First-principles data

γ-Ni by PBE -> density of states within about 0.2 eV of the Fermi level 1.589 states/eV per atom, mean Fermi velocity 2.949 10⁵ m/s, spin polarisation near the Fermi level -78.74 %, largest spin moment on one atom 0.676 μB; vs expt.: ordered moment = 0.62 μB (for Ni, neutron scattering)
BaAlPb in No. 187 by PBEsol -> elastic Debye temperature 201.6 K
Sn<sub>2</sub>SSe<sub>3</sub>, nanosheet by r²SCAN+rVV10 (remark: doubtful) -> hole mass (harmonic mean over directions) 0.431 m_e
WPBr in No. 187, in the WAsBr lattice by PBE+D3(BJ) -> density of states within about 0.2 eV of the Fermi level 0.877 states/eV per atom
HfSi<sub>2</sub>N<sub>4</sub> in No. 11 by PBE -> calculated band gap 2.2 eV
GeYSbS<sub>4</sub> in No. 119 by LDA -> volume 22 Å³/atom
Ta<sub>3</sub>NbSe<sub>10</sub> in No. 99 by PBE -> volume 40 Å³/atom
Cu3N in Pm-3m, -1.2% uniaxial strain along [001] by AM05 (remark: without LO-TO splitting) -> highest zone-center phonon frequency 720 cm-1; vs expt.: Cu3N (cubic anti-ReO3, Pm-3m): highest zone-centre phonon = 629.1 cm⁻¹ (film, FTIR reflectivity and transmissivity)
LuCeMgGe2 in #65 by r2SCAN (remark: doubtful: it includes the strain energy of another functional's geometry) -> formation energy -0.8 eV/atom
NiZnGa<sub>4</sub> in No. 12, -2.25% biaxial strain parallel to (001) by LDA -> density of states within about 0.2 eV of the Fermi level 0.320 states/eV per atom
In2Sn2O7 in Fd-3m by GLLB-SC -> calculated smallest direct gap 2.125 eV
SnBi<sub>2</sub>Sb<sub>2</sub>Te<sub>7</sub> in No. 156, +2.4% biaxial strain parallel to (0001), zero out-of-plane strain by rev-vdW-DF2 -> energy relative to the unstrained cell 10.31 meV/atom, mean in-plane stress, positive in tension 1.961 GPa
TaNbN in No. 156, uniaxial strain ε = +0.5% along [0001] by PBEsol -> volume 13 Å³/atom
LiCuAg6O4 in C2, -2% biaxial strain in the (010) plane by LDA+U (remark: doubtful: the cells may differ in a second way, such as a distortion that only some of them made, so their differences needn't come from the stated change) -> calculated band gap 0.2 eV
GdRu<sub>2</sub>B<sub>2</sub> in No. 70 by PBE+U -> largest spin moment on one atom 6.900 μB
InTlSe<sub>2</sub> in No. 140, in the InScSe<sub>2</sub> lattice by LDA -> density of states within about 0.2 eV of the Fermi level 0.251 states/eV per atom
NbVN<sub>2</sub> in No. 25, -0.8% biaxial strain parallel to (001) by r2SCAN -> volume 10 Å³/atom
In<sub>2</sub>GaN<sub>3</sub> in No. 6 by GFN1-xTB (tight binding) (remark: without LO-TO splitting) -> highest zone-center phonon frequency 464 cm-1
beta-SnTe, +2% biaxial strain parallel to (001), zero out-of-plane strain by MACE-MPA-0 (machine-learned potential) -> energy relative to the unstrained cell 8.154 meV/atom, mean in-plane stress, positive in tension 1.909 GPa
SrCaPBr in No. 123 by PET-MAD-S 1.6 (machine-learned potential) -> formation energy -1.7 eV/atom
Ge<sub>2</sub>SSe, nanosheet, +1.2% in-plane biaxial strain by PET-MAD-S 1.6 (machine-learned potential) (remark: doubtful: it relaxed to a cell whose proportions differ from the given one's by over 8%; without LO-TO splitting) -> highest zone-center phonon frequency 322 cm-1
Ga<sub>4</sub>Al<sub>2</sub>Sb<sub>2</sub>PN<sub>3</sub> in No. 6, uniaxial strain ε = +2.4% along [001] by PBEsol (remark: doubtful) -> energy relative to the unstrained cell 3.807 meV/atom
InGa<sub>5</sub>P<sub>3</sub>As<sub>3</sub> in No. 6, uniaxial strain ε = -3% along [100] by PBEsol -> hole mass (harmonic mean over directions) 0.144 m_e, energy relative to the unstrained cell 7.328 meV/atom, uniaxial stress, positive in tension -3.438 GPa
CoPd<sub>2</sub>Si<sub>6</sub> in No. 139 by PBE -> density 5.415 g/cm³, mean distance to the nearest neighbour 2.414 Å, lattice constant a 3.828 Å, lattice constant c 18.43 Å, mean distance from the Pd site to its 8 nearest neighbours 2.521 Å